{"formula": "Ir5Co7", "sg": "Pmm2", "case": "neutral Ir vacancy (site 1 of 5), 48-atom cell, Ir-rich", "xc": "DFT (PBEsol)", "defect formation enthalpy ΔHf [eV]": 2.45}
{"formula": "orthorhombic GaSi3Sr4", "sg": "Pmm2, no. 25", "xc": "DFT (PBEsol)", "remark": "doubtful: the average over energy may be far from the value at the Fermi level itself, and can even change the other way", "N(E) within ~0.4 eV of EF [states/eV per atom]": 0.441}
{"formula": "monoclinic Ag2Se3Si", "sg": "P21/c, no. 14", "case": "(010) surface, 10.3 Å thick film", "xc": "HSE06 hybrid DFT", "IP [eV]": 6.01}
{"formula": "La2BiO2", "sg": "I4/mmm", "case": "C substituting for O, 1 in 10", "xc": "AM05", "N(E) within ~0.4 eV of EF [states/eV per atom]": 0.321}
{"formula": "wolframite-type GaNbO4", "case": "(010) surface, 5.6 Å thick film", "xc": "DFT (PBEsol)", "remark": "doubtful: the cells may differ in a second way, such as a distortion that only some of them made, so their differences needn't come from the stated change", "CBM depth below vacuum [eV]": 3.90}
{"formula": "monoclinic Mo3Si4Zr2", "sg": "P21/c, no. 14", "case": "neutral Mo vacancy (V_Mo) (14-fold site), 36 atoms per supercell", "xc": "HSE06 hybrid DFT", "N(E) within ~0.4 eV of EF [states/eV per atom]": 0.408}
{"formula": "monoclinic In3N8Sc4Y", "sg": "Pm, no. 6", "case": "neutral N vacancy (V_N) (site 2 of 8), 32 atoms per supercell", "xc": "HSE06 hybrid DFT", "remark": "doubtful: the moment doesn't fit the electron count, so bands are partly filled on this k-mesh", "theoretical largest spacing between adjacent energy levels near the Fermi level [eV]": 1.614, "theoretical HOMO-LUMO gap [eV]": 0.000, "net spin magnetic moment per cell [μB]": 0.500, "highest spin magnetic moment among all atomic sites [μB]": 0.050}
{"formula": "FeCoNiB3", "sg": "Pm", "case": "neutral Co-on-Fe antisite (site 1 of 2), 48-atom cell, from the pure elements", "xc": "r2SCAN meta-GGA", "remark": "doubtful", "defect formation enthalpy ΔHf [eV]": -0.04}
{"formula": "MnPt3O8", "case": "neutral O vacancy (next to 1 Mn and 2 Pt) in a sheet, 36-atom cell", "xc": "r2SCAN meta-GGA", "remark": "not the ground state", "net spin magnetic moment per cell [μB]": 9, "highest spin magnetic moment among all atomic sites [μB]": 2.880}
{"formula": "orthorhombic B3Si", "sg": "Imma, no. 74", "case": "neutral Si vacancy (V_Si) (site 2 of 2), 32 atoms per supercell", "xc": "HSE06@PBE", "theoretical largest spacing between adjacent energy levels near the Fermi level [eV]": 1.188, "theoretical HOMO-LUMO gap [eV]": 1.188, "observed": "undoped B3Si (Imma): band gap = 2.0 eV (diffuse reflectance)"}
{"formula": "tetragonal AlIr2Zn", "sg": "P4/mmm, no. 123", "xc": "DFT (PBEsol)", "K0 [GPa]": 243}
{"formula": "CoGeTe", "sg": "Pbca", "xc": "HSE06 hybrid DFT", "atomic volume [A^3/atom]": 17.5}
{"formula": "MgYPt2", "sg": "Fm-3m", "case": "(110) surface, 9.4 Å film", "xc": "r2SCAN meta-GGA", "WF [eV]": 3.40}
{"formula": "tetragonal O4Sn2Ti", "sg": "P42/mbc, no. 135", "case": "W substituting for Sn (W_Sn), 1/8 substitution", "xc": "optPBE-vdW", "remark": "doubtful: the moment doesn't fit the electron count, so bands are partly filled on this k-mesh", "theoretical largest spacing between adjacent energy levels near the Fermi level [eV]": 0.533, "theoretical HOMO-LUMO gap [eV]": 0.000, "observed": "undoped O4Sn2Ti (P42/mbc): band gap = 1.5 eV (powder, surface photovoltage spectroscopy)"}
{"formula": "HfTaS2Se2", "sg": "C2/m", "case": "P substituting for S, 1 in 12", "xc": "r2SCAN+D3(BJ)", "substitutional energy [eV]": 1.53}
{"formula": "TaWSe3Te", "sg": "P-6m2", "xc": "r2SCAN+rVV10", "N(E) within ~0.4 eV of EF [states/eV per atom]": 0.388}